Simulation summary

[r²SCAN+SOC] BaPtZn2Si (I4mm): formation enthalpy = -0.53 eV per atom
[PET-OMat-S (machine-learned potential)] Zr2ScFe3Pt6 (C2/m): formation enthalpy = -0.74 eV per atom
[PET-OMAD-S (machine-learned potential)] CuAgCdSnSSe3 (P1): formation enthalpy = -0.33 eV per atom
[r²SCAN+SOC] Lu2AuZn (Pm) (remark: doubtful: it includes the strain energy of another functional's geometry): formation enthalpy = -0.67 eV per atom
[PET-OMat-S (machine-learned potential)] ellisite (Tl3AsS3): formation enthalpy = -0.32 eV per atom
[LDA] K4OCl2 (I4/mmm): formation enthalpy = -1.88 eV per atom
[r²SCAN] BeHgS2 (Pmn21): formation enthalpy = -0.64 eV per atom
[GGA-PBEsol] Cs5AgBr4 (I4/mmm): formation enthalpy = -1.47 eV per atom
[rev-vdW-DF2] FeB-type TiSi (Pnma) (remark: doubtful: it includes the strain energy of another functional's geometry): formation enthalpy = -0.74 eV per atom [measured: formation enthalpy -143 kJ/mol (mass spectrometry)]
[MACE-MPA-0 (machine-learned potential)] LaCeTiAlO6 (R3): formation enthalpy = -3.35 eV per atom
[r²SCAN] Mo6AgNi (Pm-3): formation enthalpy = 0.26 eV per atom
[PET-OMAD-S (machine-learned potential)] defect chalcopyrite ZnGa2Se4 (I-4): formation enthalpy = -0.62 eV per atom
[rMS-RPBEl] Re3N (P-6m2): formation enthalpy = 0.08 eV per atom
[HSE] HfPdAgGa (F-43m): formation enthalpy = -0.48 eV per atom
[MACE-MPA-0 (machine-learned potential)] Y5LiS8 (I-4): formation enthalpy = -1.99 eV per atom
[r²SCAN] Cd6TeSe5 (P31m): formation enthalpy = -0.72 eV per atom
[MS1] Cd4SSe2Te (R3m): formation enthalpy = -0.56 eV per atom
[r²SCAN+D3(BJ)] MgCu2SiS2TeSe (P1) (remark: doubtful: it includes the strain energy of another functional's geometry): formation enthalpy = -0.66 eV per atom
[HSE] Zr6ScGa2P3 (C2/m): formation enthalpy = -0.85 eV per atom
[GGA-PBEsol] ordered Mg0.4Hg0.6O (I4/mmm): formation enthalpy = -1.11 eV per atom
[MACE-MPA-0 (machine-learned potential)] HfCrC (P3m1): formation enthalpy = -0.28 eV per atom
[r²SCAN] BaHfSb2O8 (C2/m) (remark: doubtful: two programs disagree under PBEsol): formation enthalpy = -2.25 eV per atom
[PET-OMat-S+D3(BJ) (machine-learned potential)] Mg6SSe5 (C2/m): formation enthalpy = -1.34 eV per atom
[PET-OMat-S (machine-learned potential)] RuIr2CuAl4 (P4mm): formation enthalpy = -0.73 eV per atom